| formula | symmetry | system | theory | remark | result | lab value |
|---|---|---|---|---|---|---|
| RaMnTeO6 | P312 | - | SCAN | - | calculated bandgap energy 2.13 eV | - |
| BaAl2TiO6 | R32 | - | rigid-ion Morse (force field) | - | volume per atom 11.2 Å3/atom | - |
| ordered Cd0.5Zn0.5S | P3m1 | - | PBE0@PBE | - | calculated bandgap energy 3.14 eV | - |
| NaAu3HfTe4 | P-43m | ε_biax = +3.6% in the (001) plane | PET-MAD-S 1.6+D3(BJ) (machine-learned potential) | - | strain energy Es 11.68 meV per atom; ⟨σ∥⟩ (tension positive) 1.616 GPa | - |
| C4H12CuN2O4 | P21/c | at 0.5 GPa | rVV10 | - | volume per atom 8.2 Å3/atom | C4H12CuN2O4 (P21/c) at ambient pressure: volume 8.71 Å³/atom (295 K, diffraction) |
| V2AlC | R-3m | - | HSE06 | doubtful: it includes the strain energy of another functional's geometry | formation energy per atom -0.54 eV per atom | V2AlC (P63/mmc): formation enthalpy -188.3 kJ/mol (298 K, from measured equilibrium temperature) |
| TiSb3P | Pm | [010] axis strained uniaxially by +1% | r²SCAN | - | maximum first-shell bond length around phosphorus 2.813 Å; average transverse strain -0.241 % | - |
| Ca5MnSe6 | C2/m | - | r²SCAN | - | volume per atom 25.2 Å3/atom | - |
| Sn3S | Pmm2 | - | SCAN | doubtful: the k-mesh, or the interpolation on it, may be too coarse | density of states N(E) averaged over approximately EF ± 0.2 eV 0.355 states/eV per atom; mean carrier speed at the Fermi energy 8.043 10⁵ m/s | - |
| AuVS2 | R-3m | - | revTPSS | - | density of states N(E) averaged over approximately EF ± 0.2 eV 0.466 states/eV per atom; mean carrier speed at the Fermi energy 3.663 10⁵ m/s | - |
| LaLiCu2Ni2 | P-3m1 | +2% biaxial strain in the (10-10) plane | HSE06 | - | calculated bandgap energy 0.00 eV | - |
| V3Ir3Ge2Si | P-62m | - | r²SCAN | - | formation energy per atom -0.55 eV per atom | - |
| Ta2W3TiC6 | P4mm | - | SG4 | - | density of states N(E) averaged over approximately EF ± 0.4 eV 0.385 states/eV per atom | - |
| ZrNbZn6 | Cmmm | Cmmm-type ordering | MACE-MPA-0 (machine-learned potential) | - | aggregate shear-wave velocity VS 3.196 km/s; Debye temperature (elastic) 420.0 K | - |
| Cs2UO4 | Cmmm | uniaxial ε_[100] = +3%, ε⊥ = 0 | SG4 | - | calculated bandgap energy 2.01 eV | - |
| PdInF6 | C2/m | - | r2SCAN+rVV10 | - | formation energy per atom -2.03 eV per atom | - |